DFT results

* MoThSi (P4/nmm): r2SCAN+rVV10 formation energy -0.42 eV per atom
* TlBiI4O12 (Cc): HSE06 hybrid DFT theoretical least direct gap 3.74 eV
* PbTiO3 (R3m): r2SCAN+rVV10 volume 12.4 Å³ per atom; vs experiment: PbTiO3 (P4mm): volume 12.63 Å³/atom (diffraction)
* AuCaCl3 (P2/m): r2SCAN+rVV10 volume 28.6 Å³ per atom
* K2GeAs2O6 (R-3m): HSE06 hybrid DFT magnetic moment 0.00 μB per atom
* IrSr2B (Cmce): r2SCAN meta-GGA magnetic moment 0.00 μB per atom
* YCuGa3 (I4mm): DFT (PBEsol) volume 17.2 Å³ per atom
* Zr2PPo (R-3m): DFT (PBEsol) phonon-limited resistivity at 300 K 30.1 μΩ cm
* Ga2SbSeBr (Pmn21): HSE06 hybrid DFT theoretical band gap 1.25 eV
* Cr2MgO7 (R-3): the Bethe-Salpeter equation (on r2SCAN's bands) binding energy of the lowest singlet exciton by the Bethe-Salpeter equation 2.459 eV, height of the first bright exciton above the lowest singlet 464 meV, separation of the lowest singlet from the first that isn't dark 0.000 meV, total oscillator strength of the first bright exciton 0.19 per nm³, best-polarised oscillator strength of the first bright exciton 0.3 per nm³, height of the lowest singlet exciton above the lowest triplet 464.2 meV
* YAs2O4Cl (Amm2): G0W0@r2SCAN (with r2SCAN's spin-orbit coupling added) theoretical least direct gap by G0W0 with spin-orbit coupling 4.92 eV, theoretical excess of the least direct gap over the band gap by G0W0 with spin-orbit coupling 0.56 eV
* K2PtS2 (Immm): r2SCAN meta-GGA electronic permittivity 5.02
* PdZr3S6 (R-3): r2SCAN meta-GGA magnetic moment 0.00 μB per atom
* BaI4 (P21/c): r2SCAN+rVV10 formation energy -1.23 eV per atom
* ZnTl2Cl4 (P21/c): HSE06 hybrid DFT theoretical least direct gap 5.01 eV
* LaBN2 (Cmc21): r2SCAN meta-GGA electronic permittivity by r2SCAN 6.19
* Ti5Mg3C2O4 (R-3m): r2SCAN meta-GGA volume 10.9 Å³ per atom
* LiGeSiAs3 (Cc): r2SCAN+rVV10 volume 21.9 Å³ per atom
* MoPoTe (Pnma): r2SCAN meta-GGA density 8.50 g/cm³, energy above competing phases 50 meV/atom, cohesive energy 3.50 eV/atom
* Al2MgSiO6 (R3): r2SCAN meta-GGA theoretical least direct gap 6.79 eV
* YNdSbTe3 (Pm): r2SCAN+rVV10 difference between the highest and the lowest plasma frequency 4.82 eV
* Zr2NaN3 (C2/m): r2SCAN meta-GGA magnetic moment 0.00 μB per atom
* BePd7 (R3): r2SCAN meta-GGA energy above competing phases 91 meV/atom, states at Fermi level 1.19 per eV per atom
* TiGeO3 (R-3): r2SCAN+rVV10 magnetic moment 0.00 μB per atom
* NiSi3P4 (I-42m): r2SCAN meta-GGA static dielectric constant 18.7
* tetragonal Ti2BiKO6 (P4mm): r2SCAN meta-GGA volume 11.9 Å³ per atom
* NbTlO4 (P2/c): r2SCAN, of the electrons alone, at long wavelengths refractive index 2.420, birefringence 0.174
* Nb3GeH (P42/mmc): r2SCAN meta-GGA volume 14.3 Å³ per atom
* MoScC2 (P63/mmc): r2SCAN meta-GGA energy above competing phases 6 meV/atom, states at Fermi level 0.70 per eV per atom
* Al2TeO6 (P312): r2SCAN+rVV10 volume 9.5 Å³ per atom
* AlScBr6 (R3): r2SCAN+rVV10 volume 28.5 Å³ per atom
* SrSnBrF3 (P4/nmm): r2SCAN+rVV10 volume 20.2 Å³ per atom